Computed values

Q: What does AM05 give for Sr3MgAg2 (space group P4/mmm)?
A: The E_f is -0.1 eV atom⁻¹.

Task: estimate the r2SCAN result for ordered Ge3.5Si2.5C (space group R3m).
Answer: min. optical phonon freq. at Γ (imag. as negative) 46.58 cm-1

Task: estimate the HSEsol result for CoB2 (cobalt diboride) (space group P63/mmc).
Answer: near-Fermi-level density of states (DOS, window half-width ≈ 0.2 eV) 0.253 states/eV per atom

Task: estimate the HSE12 result for Ca2SrTe3 (space group P-3m1).
Answer: computed energy gap 2.6 eV

Q: What does r2SCAN give for HgBa2O2Br2 (space group C2/m) (+1.2% uniaxial strain along [001])?
A: The computed energy gap is 3.9 eV.

Task: estimate the PBEsol result for Ag2SrS2 (space group P-3m1).
Answer: computed energy gap 0.7 eV

Task: estimate the PET-OMat-S (machine-learned potential) result for Sr2GeSe3 (space group P-3m1).
Answer: single-crystal elastic constant C44 37.44 GPa, ν_VRH 0.242, longitudinal wave velocity of the polycrystalline aggregate 4.176 km s⁻¹, speed of sound (shear waves, polycrystal) 2.435 km s⁻¹ and Debye temperature ΘD from the average sound velocity 262.9 K

Q: What does HSE06 give for Cd5SSe3Te (space group R3m) (remark: without LO-TO splitting)?
A: The highest phonon wavenumber at q = 0 (without LO–TO splitting) is 276 cm-1.

Task: estimate the r2SCAN result for ZnAu2GeS4 (space group I-42m).
Answer: min. optical phonon freq. at Γ (imag. as negative) -57.34 cm-1

Q: What does GFN1-xTB (tight binding) give for SiC (silicon carbide) (space group Imm2) (+2.25% biaxial strain in the (010) plane, other dimensions held)?
A: The computed energy gap is 1.3 eV.
Experiment gives unstrained SiC (phase not stated) a band gap of 3.2 eV.

Task: estimate the PBEsol result for Sn8AuAg (space group C222) (+1% biaxial strain in the (100) plane).
Answer: min. optical phonon freq. at Γ (imag. as negative) 25.78 cm-1

Task: estimate the HSE12s result for InGaBAlSb4 (space group Pm).
Answer: volume 27 Å3/atom

Task: estimate the PBEsol result for InN (space group F-43m) (-3% biaxial strain in the (110) plane).
Answer: volume 15 Å3/atom
As measured, unstrained InN (P63mc) has a volume of 15.39 Å³/atom (diffraction).

Q: What does r2SCAN+D3(BJ) give for Ca2AlF8 (space group C2/m) (+1.5% shear strain between [100] and [010])?
A: The near-Fermi-level density of states (DOS, window half-width ≈ 0.4 eV) is 1.045 states/eV per atom, the total energy per atom referenced to zero strain is 0.140 meV per atom and the shear stress σs is 0.240 GPa.

Q: What does PBEsol give for Sn2InNi3 (space group Cmmm)?
A: The near-Fermi-level density of states (DOS, window half-width ≈ 0.4 eV) is 0.420 states/eV per atom.

Task: estimate the PBEsol result for CaO (quicklime) (remark: without LO-TO splitting).
Answer: highest phonon wavenumber at q = 0 (without LO–TO splitting) 276 cm-1
Measurements on it find a highest zone-centre phonon of 311 cm⁻¹.

Q: What does r2SCAN give for Sr3BaSbBr5 (space group Imm2) (-0.8% biaxial strain in the (010) plane)?
A: The lattice parameter a is 4.745 Å, the b-axis length is 8.721 Å, the unit cell dimension c is 18.04 Å, the D_calc is 4.101 g cm⁻³, the average nearest-neighbour interatomic distance is 3.142 Å and the shortest Sb–X distance (X in the first shell) is 3.223 Å.

Task: estimate the PBEsol result for Ta4BN (space group I-4m2) (remark: without LO-TO splitting).
Answer: highest phonon wavenumber at q = 0 (without LO–TO splitting) 735 cm-1

Task: estimate the WC result for InSb (indium antimonide).
Answer: volume 35 Å3/atom
In the lab, it shows a volume of 34.12 Å³/atom (diffraction).

Q: What does r2SCAN give for Sr5MgSe6 (space group C2/m)?
A: The D_calc is 4.442 g cm⁻³, the average nearest-neighbour interatomic distance is 2.989 Å, the lattice parameter a is 7.542 Å, the b-axis length is 13.07 Å, the unit cell dimension c is 7.535 Å and the lattice parameter β (conventional cell) is 109.5 deg.

Task: estimate the r2SCAN result for Bi3In4Se (space group I-42m).
Answer: volume 38 Å3/atom

Task: estimate the PBEsol result for BaPd2Al (space group P63/mmc).
Answer: near-Fermi-level density of states (DOS, window half-width ≈ 0.2 eV) 0.480 states/eV per atom, Voigt–Reuss–Hill shear modulus 21.97 GPa, VRH-averaged elastic modulus E 58.58 GPa, single-crystal elastic constant C11 106.6 GPa, single-crystal elastic constant C12 52.28 GPa and single-crystal elastic constant C13 34.15 GPa

Task: estimate the r2SCAN result for quaternary Heusler SnNiCoMn (space group F-43m).
Answer: E_f -0.2 eV atom⁻¹

Task: estimate the r2SCAN+D3(BJ) result for Cs3RbTeHI (space group I4mm) (remark: doubtful: it includes the strain energy of another functional's geometry).
Answer: formation energy referenced to the I4mm phases of Cs4TeHI and Rb4TeHI 20.40 meV per atom